DFT results

Task: estimate the PET-OMat-S (machine-learned potential) result for C5 Si3 Ti2 (space group P3m1, #156) (uniaxial strain ε = +1% along [0001]).
Answer: volume 11.6 Å³ per atom

Q: What does PET-OMAD-S (machine-learned potential) give for Cu1 Ga1 I4 (space group I-4, #82) (+1.5% (001) biaxial strain)?
A: The volume is 35.8 Å³ per atom.
Experiment gives unstrained Cu1 Ga1 I4 (I-4) a volume of 35.91 Å³/atom (diffraction).

Q: What does LAK give for Ta1 W1 (space group Cmmm, #65) (+2.4% (001) biaxial strain)?
A: The volume is 18.0 Å³ per atom.

Task: estimate the WC result for half-Heusler LuNiSb.
Answer: volume 19.7 Å³ per atom
When it is measured, the volume is 20.04 Å³/atom (diffraction).

Task: estimate the EAM (force field) result for Al5 Mo1 (space group P6322, #182) (uniaxial strain ε = -1% along [0001]).
Answer: volume 17.0 Å³ per atom
As measured, unstrained Al5 Mo1 (P6322) has a volume of 15.43 Å³/atom (diffraction).

Task: estimate the r2SCAN+rVV10 result for Si2 W1 Zr1 (space group Pmmm, #47).
Answer: volume 15.9 Å³ per atom

Q: What does DFT (PBE) give for V3Ni5B2 (space group P4/mbm)?
A: The volume is 10.5 Å³ per atom.

Task: estimate the PET-OMat-S (machine-learned potential) result for N1 V1 (space group Fm-3m, #225) (pressure: 9 GPa).
Answer: volume 8.5 Å³ per atom
Experiment gives N1 V1 (Fm-3m) at ambient pressure a volume of 8.79 Å³/atom (diffraction).

Task: estimate the MACE-MPA-0 (machine-learned potential) result for B20 MnSi (space group P213, #198) (-0.5% (001) biaxial strain).
Answer: volume 11.7 Å³ per atom
When unstrained MnSi (P213) is measured, the volume is 11.84 Å³/atom (diffraction).

Q: What does DFT-LDA give for Bi1 K2 O6 Ta1 (space group P4/mmm, #123)?
A: The volume is 13.4 Å³ per atom.

Q: What does MACE-MPA-0 (machine-learned potential) give for C4 Si3 Sn1 (space group P-43m, #215) (uniaxial strain ε = +0.8% along [111])?
A: The volume is 11.8 Å³ per atom.

Q: What does PET-OMat-S (machine-learned potential) give for LuAu3Al7 (space group R-3c) (-1% uniaxial strain along [11-20])?
A: The volume is 17.8 Å³ per atom.
As measured, unstrained LuAu3Al7 (R-3c) has a volume of 17.52 Å³/atom (diffraction).

Q: What does DFT (PBEsol) give for Cr1 N3 Nb1 Ti1 (space group P3m1, #156) (-1% (11-20) biaxial strain)?
A: The volume is 9.3 Å³ per atom.

Task: estimate the SevenNet-0 (machine-learned potential) result for Ag1 In2 Sn2 (space group I4mm, #107) (-1.5% (001) biaxial strain).
Answer: volume 25.6 Å³ per atom

Task: estimate the rigid-ion Morse (force field) result for rutile-type ZrO2 (space group P42/mnm, #136) (-0.75% (001) biaxial strain).
Answer: volume 12.7 Å³ per atom
Experiment gives unstrained ZrO2 (P21/c) a volume of 11.70 Å³/atom (diffraction).

Task: estimate the SevenNet-0 (machine-learned potential) result for Ag2 Ni1 Sn1 (space group Pm, #6).
Answer: volume 17.5 Å³ per atom

Q: What does DFT (PBE) give for Co1 Hf2 Ni3 Si4 (space group C222, #21) (-1.5% (001) biaxial strain)?
A: The volume is 13.4 Å³ per atom.

Q: What does DFT (PBEsol) give for C1 Ge1 Sn2 (space group P-4m2, #115)?
A: The volume is 21.6 Å³ per atom.

Task: estimate the r2SCAN meta-GGA result for cubic Laves phase YAl2 (pressure: 2 GPa).
Answer: volume 19.7 Å³ per atom

Q: What does SevenNet-0 (machine-learned potential) give for Mo1 N2 W1 (space group P3m1, #156) (-2% (0001) biaxial strain)?
A: The volume is 10.0 Å³ per atom.

Task: estimate the DFT (PBEsol) result for clinopyroxene MgGeO3 (uniaxial strain ε = +2.4% along [001]).
Answer: volume 11.0 Å³ per atom
As measured, unstrained MgGeO3 (C2/c) has a volume of 10.88 Å³/atom (293 K, diffraction).

Task: estimate the PET-OMat-S (machine-learned potential) result for C2 Fe1 O6 Zn1 (space group R-3, #148).
Answer: volume 10.0 Å³ per atom

Task: estimate the DFT (PBEsol) result for SiO2 (space group Fd-3m).
Answer: volume 17.0 Å³ per atom
Measurements on SiO2 (Fd-3m) find a volume of 15.04 Å³/atom (diffraction).

Task: estimate the PBE+D3(BJ) result for Ga6 In6 S2 Se9 Te1 (space group P31m, #157) (+2.4% (0001) biaxial strain).
Answer: volume 28.0 Å³ per atom